## Mg2Ta2Ir3 in R-3m, neutral Ta-on-Mg antisite, 28-atom cell
r²SCAN+SOC results
electronic density of states near the Fermi level (within about 0.4 eV): 0.350 states/eV per atom

## N4Nb7Ta in #156
hybrid DFT (HSE06) results
electronic density of states near the Fermi level (within about 0.4 eV): 0.343 states/eV per atom

## Sr2Au4AlSn3 in P-4m2, neutral Au vacancy (site 2 of 3), 30-atom cell
hybrid DFT (HSE06) results
electronic density of states near the Fermi level (within about 0.4 eV): 0.373 states/eV per atom

## CaPd4Sn2Sr in #187
WC results
electronic density of states near the Fermi level (within about 0.4 eV): 0.488 states/eV per atom

## Pd2Pt5Zn in #139, Ir on the Pt site (next to 8 Pt and 4 Zn), 1 in 25
optPBE-vdW results
electronic density of states near the Fermi level (within about 0.4 eV): 1.031 states/eV per atom

## Hf2O in #58, Se on the O site, 1 in 8
DFT-PBEsol results
electronic density of states near the Fermi level (within about 0.4 eV): 0.371 states/eV per atom

## GaHf2Pt9 in #123, neutral vacancy on the Pt sublattice (site 1 of 4), 24-atom cell
rev-vdW-DF2 results
electronic density of states near the Fermi level (within about 0.4 eV): 0.398 states/eV per atom

## MgS4ScTi in #74, neutral Sc-on-Mg antisite defect, 28-atom cell
r²SCAN+D3(BJ) results
electronic density of states near the Fermi level (within about 0.4 eV): 0.262 states/eV per atom
spin polarization near the Fermi level: 85.28 %
net magnetic moment of the simulation cell (spin only): 4.996 μ_B
maximum local spin moment: 1.016 μ_B

## Ti5NbTa2C6 in Amm2
r²SCAN+SOC results
electronic density of states near the Fermi level (within about 0.4 eV): 0.308 states/eV per atom

## C6CrTa3Ti2 in #2, N on the C site (next to 2 Cr, 3 Ta and 1 Ti), 1 in 12
hybrid DFT (HSE06) results
electronic density of states near the Fermi level (within about 0.4 eV): 0.206 states/eV per atom
spin polarization near the Fermi level: -7.74 %
net magnetic moment of the simulation cell (spin only): 4.805 μ_B
maximum local spin moment: 2.390 μ_B

## Ga3AlN2As2 in Cm
DFT-PBEsol results
electronic density of states near the Fermi level (within about 0.4 eV): 0.140 states/eV per atom

## Co3Ni2Pd5 in #156, Ag on the Ni site (site 1 of 2), 16.7% Ag
DFT-PBEsol results
electronic density of states near the Fermi level (within about 0.4 eV): 1.224 states/eV per atom
spin polarization near the Fermi level: -56.35 %
net magnetic moment of the simulation cell (spin only): 24.28 μ_B
maximum local spin moment: 2.019 μ_B

## Co3Cu in P3m1, Zn substituting for Cu (site 3 of 3), 11.1% Zn
DFT (r2SCAN) results
electronic density of states near the Fermi level (within about 0.4 eV): 0.683 states/eV per atom
spin polarization near the Fermi level: -60.47 %
net magnetic moment of the simulation cell (spin only): 46.95 μ_B
maximum local spin moment: 1.826 μ_B

## β-MnO2
rMS-RPBEl results
electronic density of states near the Fermi level (within about 0.4 eV): 0.060 states/eV per atom
maximum local spin moment: 2.634 μ_B
experiment: ordered moment 2.34 μB (rutile, for Mn, neutron scattering)

## VFe2Zn3 in P4/mmm
DFT (r2SCAN) results
electronic density of states near the Fermi level (within about 0.4 eV): 0.558 states/eV per atom
spin polarization near the Fermi level: -22.82 %
maximum local spin moment: 2.781 μ_B

## CaGa2Ni2 in #69
HSE12 results
electronic density of states near the Fermi level (within about 0.4 eV): 0.349 states/eV per atom

## CoO2Pd delafossite
hybrid DFT (HSE06) results
electronic density of states near the Fermi level (within about 0.4 eV): 0.086 states/eV per atom

## La4N2Sb in #63, Pr on the La site (4-fold site), 12.5% Pr
mTASK results
remark: doubtful: the cells may be in different spin or electronic states, so their differences needn't come from the stated change
electronic density of states near the Fermi level (within about 0.4 eV): 0.377 states/eV per atom
spin polarization near the Fermi level: 91.33 %
net magnetic moment of the simulation cell (spin only): 7.941 μ_B

## V3Cr2Al2 in R-3m, neutral Al-on-Cr antisite, 28-atom cell
rVV10 results
electronic density of states near the Fermi level (within about 0.4 eV): 0.942 states/eV per atom
spin polarization near the Fermi level: 2.26 %
net magnetic moment of the simulation cell (spin only): 3.021 μ_B
maximum local spin moment: 0.811 μ_B

## CS4Se3Y8 in #166, Lu on the Y site (next to 3 S and 3 Se), 1 in 16
DFT-PBEsol results
electronic density of states near the Fermi level (within about 0.4 eV): 0.338 states/eV per atom

## Pd2Se3 in R-3c, neutral Se-on-Pd antisite, 30-atom cell
hybrid DFT (HSE06) results
electronic density of states near the Fermi level (within about 0.4 eV): 0.406 states/eV per atom

## B2CaO6Y in #148, Al on the B site, 1 in 8
MVS results
electronic density of states near the Fermi level (within about 0.4 eV): 0.527 states/eV per atom

## AuNi5Se8 in #119, Te on the Se site (next to 1 Au and 3 Ni), 1 in 16
rev-vdW-DF2 results
electronic density of states near the Fermi level (within about 0.4 eV): 0.634 states/eV per atom

## GaGe2Pd8 in #71
optB88-vdW results
electronic density of states near the Fermi level (within about 0.4 eV): 0.356 states/eV per atom